When Al0.8In0.2N (alloy, P63mc) is measured, the electronic permittivity is 4.57 (film, in the basal plane, 300 K, spectroscopic ellipsometry) and the size of the birefringence is 0.068 (film, at 413 nm, optically positive, spectroscopic ellipsometry). At the r²SCAN+D3(BJ) level, InAl4N5 (space group I-4m2) shows a lowest ω_opt(Γ) (< 0 if imaginary) of 120.9 cm-1, an orientationally averaged electronic relative permittivity εr,∞ of 4.750, an isotropically averaged refractive index n(λ → ∞) of 2.179 and a birefringence (ne − no) of 0.017.

At the DFT-r2SCAN level, Cu₂HgSnSe₂Te₂ (space group #42) (uniaxial strain ε = -0.5% along [010]) shows a lowest ω_opt(Γ) (< 0 if imaginary) of 32.11 cm-1.

According to HISS, Pd₂RhAl (space group #123) has a lowest ω_opt(Γ) (< 0 if imaginary) of 130.9 cm-1.

According to PET-OMAD-S (machine-learned potential), CaPdCu4 (space group F-43m) (on the lattice of CaPdAg4) has a lowest ω_opt(Γ) (< 0 if imaginary) of -48.80 cm-1.

At the DFT-HSE06 level, Y₃PBi₂ (space group #164) shows a lowest ω_opt(Γ) (< 0 if imaginary) of 72.30 cm-1.

At the PET-OMAD-S (machine-learned potential) level, Hf₂B₃C (space group #44) (at the lattice parameters of Y₂B₃C) shows a lowest ω_opt(Γ) (< 0 if imaginary) of 90.58 cm-1.

At the DFT-PBEsol level, LuGa2N3 (space group Imm2) (on the lattice of LuAl2N3) shows a lowest ω_opt(Γ) (< 0 if imaginary) of 102.7 cm-1.

At the vdW-DF level, Ag₃NbS₄ (space group #215) shows a lowest ω_opt(Γ) (< 0 if imaginary) of 23.77 cm-1.